Compound	Space group	Case	Method	Remark	Result	experiment
Sc2V	P-6m2	-	PBEsol	-	magnetic moment 0.24 Bohr magnetons per atom	-
rhombohedral elemental antimony	R-3m, rhombohedral	-2% biaxial strain in the (0001) plane	PBE	-	lattice parameter a 4.289 Å; unit-cell edge length c 11.84 Å; crystallographic density Dx 6.432 g/cc; nearest-neighbor distance averaged over all atoms 2.928 Å; smallest first-neighbour distance of antimony 2.928 Å; largest Sb–ligand distance in the first coordination shell 2.928 Å	unstrained Sb (A7, R-3m): a = 4.3, c = 11.24 Å (hexagonal axes); unstrained Sb (R-3m): density 6.69 g/cm³ (300 K)
C3PbSi3Sn	P3m1, trigonal	+3% uniaxial strain along [11-20], other dimensions held	rev-vdW-DF2	-	nearest-neighbor distance averaged over all atoms 2.071 Å; smallest first-neighbour distance of carbon 1.909 Å; largest C–ligand distance in the first coordination shell 2.197 Å	-
TaMoO4	P21/c	-	PBE	-	lattice parameter a 5.113 Å; b lattice parameter 5.074 Å; unit-cell edge length c 5.078 Å; crystallographic density Dx 8.598 g/cc; nearest-neighbor distance averaged over all atoms 2.027 Å; β (conventional cell) 91.94 degrees	-
Zr2SnTiO8	I-42m	-	rigid-ion Morse (force field)	-	minimum optical phonon frequency ω_min at the Γ point (imaginary modes negative) -65.31 cm⁻¹	-
gallium orthovanadate (GaVO4)	Pmc21, orthorhombic	-2% biaxial strain in the (001) plane	PET-MAD-S 1.6 (machine-learned potential)	-	mean atomic volume 10.6 Å³ per atom	-
Cd3SeTe2	P3m1, trigonal	at 4.5 GPa	PET-MAD-S 1.6 (machine-learned potential)	without LO-TO splitting	ω_max(Γ) 201 cm⁻¹	-
Hg6S3Se2Te	P3m1, trigonal	-	PET-MAD-S 1.6 (machine-learned potential)	without LO-TO splitting	ω_max(Γ) 263 cm⁻¹	-
palladium (Pd)	-	-	LDA	-	mean atomic volume 14.2 Å³ per atom	volume 14.71 Å³/atom (diffraction)
holmium monobismuthide (HoBi)	Fm-3m, cubic	-	rev-vdW-DF2+U	-	mean atomic volume 31.9 Å³ per atom	volume 30.20 Å³/atom (diffraction)
3R graphite (carbon)	-	-2% biaxial strain in the (0001) plane	GFN1-xTB (tight binding)	-	mean atomic volume 8.3 Å³ per atom	unstrained C (R-3m): volume 8.74 Å³/atom (diffraction)
CuNiO4	-	isolated sheet, +3% biaxial strain in its plane	LDA	-	density of electronic states g(E) within roughly 0.2 eV on either side of the Fermi level 0.697 states/eV per atom; maximum atom-resolved spin moment 0.000 μB	-
Hf4PtS8SeTe	-	isolated sheet, +1.5% biaxial strain in its plane	PBE	-	nearest-neighbor distance averaged over all atoms 2.544 Å; vertical distance between the top and bottom atoms 3.548 Å; smallest first-neighbour distance of selenium 2.656 Å; largest Se–ligand distance in the first coordination shell 2.729 Å	-
CrHfN2	P3m1, trigonal	on the lattice of HfWN2	PBEsol	-	density of electronic states g(E) within roughly 0.2 eV on either side of the Fermi level 0.720 states/eV per atom; mean carrier speed at the Fermi energy 2.534 10⁵ m/s; spin polarisation in the vicinity of the Fermi level -32.62 %; maximum atom-resolved spin moment 1.915 μB	-
Cd2BeS2Se	P3m1	-	PBE	-	calculated band gap 0.91 eV	-
rock-salt molybdenum mononitride	-	-	PBEsol	-	density of electronic states g(E) within roughly 0.2 eV on either side of the Fermi level 0.805 states/eV per atom; mean carrier speed at the Fermi energy 6.338 10⁵ m/s; ΔE relative to P63mc 400.5 meV atom⁻¹	-
MoNb2W	P2/m, monoclinic	-3.6% biaxial strain in the (100) plane	r2SCAN	-	calculated band gap 0.00 eV	-
wurtzite BP	P63mc	-1% biaxial strain in the (0001) plane	PBE0	-	calculated direct gap Eg,dir 4.462 eV	BP (F-43m): smallest direct gap 4.25 eV (film, photo- and electroreflectance)
WMoTe4	-	sheet, -2% biaxial strain in its plane	SevenNet-l3i5 (machine-learned potential)	without LO-TO splitting	ω_max(Γ) 269 cm⁻¹	-
double perovskite Ba2CaO6Te	-	at 6 GPa	PBE0@PBE	-	calculated band gap 6.27 eV	-
WSnSe4	P3m1	-	r²SCAN+rVV10	-	lattice parameter a 3.617 Å; unit-cell edge length c 12.53 Å; crystallographic density Dx 7.234 g/cc; nearest-neighbor distance averaged over all atoms 2.620 Å	-
BaHfFe2Si2	P4mm	-1.6% biaxial strain in the (100) plane	PBE	-	unit-cell edge length c 7.729 Å; crystallographic density Dx 6.682 g/cc; nearest-neighbor distance averaged over all atoms 2.515 Å; smallest first-neighbour distance of iron 2.293 Å; largest Fe–ligand distance in the first coordination shell 2.789 Å; strain along the (100) plane normal 0.722 %	-
hcp elemental magnesium	P63/mmc, hexagonal	-	LDA	-	mean atomic volume 21.6 Å³ per atom	volume 23.79 Å³/atom (diffraction)
GeI3Na	P21/m, monoclinic	-	PET-OMat-S (machine-learned potential)	-	E_f -0.78 eV/atom	-